Computed values

mixed-valence perovskite AuCl3Cs was studied in hybrid DFT (HSE06), where its theoretical E_g^dir equals 1.02 eV. Within hybrid DFT (HSE06), the strontium tin oxide Sr2SnO4 in Pbam, no. 55 is found to have a theoretical E_g^dir of 4.20 eV. Measurements on Sr2SnO4 (Cmce) find an optical gap of 4.6 eV (roughly, at an unstated temperature, by optical absorption). CoAl2BO6 in Pnma (no spin) was studied in r²SCAN+U, where its theoretical E_g^dir equals 2.49 eV. Within DFT (r2SCAN), the magnesium zirconium nitride MgZrN2 in R-3m, no. 166 is found to have a theoretical E_g^dir of 2.48 eV. GeSbTe3 in C2/m, no. 12 was studied in HSE06+D3, where its theoretical E_g^dir equals 0.50 eV, its mass per unit volume equals 6.20 g/cc and its energy relative to competing phases equals 20 meV/atom. Within hybrid DFT (HSE06), wurtzite-kesterite Ag2S4SnZn is found to have a theoretical E_g^dir of 1.77 eV. GeHf2O12Ti3 in Pc, no. 7 was studied in hybrid DFT (HSE06), where its theoretical E_g^dir equals 4.75 eV. Within hybrid DFT (HSE06), orthorhombic O2W in Pnma, no. 62 is found to have a theoretical E_g^dir of 1.67 eV and a mass per unit volume of 11.06 g/cc. Experimentally, O2W (MoO2 type, monoclinic, P21/c) has a density of 10.82 g/cm³ (X-ray). Within DFT (r2SCAN), the rubidium magnesium titanium bromide Rb3MgTiBr9 in P-31m, no. 162 is found to have a theoretical E_g^dir of 1.88 eV. B4GeO8 in C2, no. 5 was studied in hybrid DFT (HSE06), where its theoretical E_g^dir equals 7.56 eV and its theoretical SOC-corrected band gap equals 7.54 eV. Within hybrid DFT (HSE06), rhombohedral FeLaO3 is found to have a theoretical E_g^dir of 3.73 eV, a mass per unit volume of 6.69 g/cc and an energy relative to competing phases of 8 meV/atom. In the lab, FeLaO3 (perovskite, Pnma) shows a density of 6.631 g/cm³ (from unit-cell volume). the cadmium antimonide CdSb2 in Pna21, no. 33 was studied in hybrid DFT (HSE06), where its theoretical E_g^dir equals 1.23 eV. Within hybrid DFT (HSE06), HfO7P2 in P21/c, no. 14 is found to have a theoretical E_g^dir of 7.12 eV and a theoretical SOC-corrected band gap of 7.07 eV. the lithium magnesium indium antimonide LiMg2InSb4 in Pc, no. 7 was studied in hybrid DFT (HSE06), where its theoretical E_g^dir equals 0.84 eV. the yttrium ruthenium oxide YRuO4 in P21/c, no. 14 was studied in hybrid DFT (HSE06), where its theoretical E_g^dir equals 1.89 eV and its theoretical SOC-corrected band gap equals 1.82 eV. Within hybrid DFT (HSE06), NaGeNbO5 in P21/c is found to have a theoretical E_g^dir of 4.87 eV and a theoretical SOC-corrected band gap of 4.87 eV.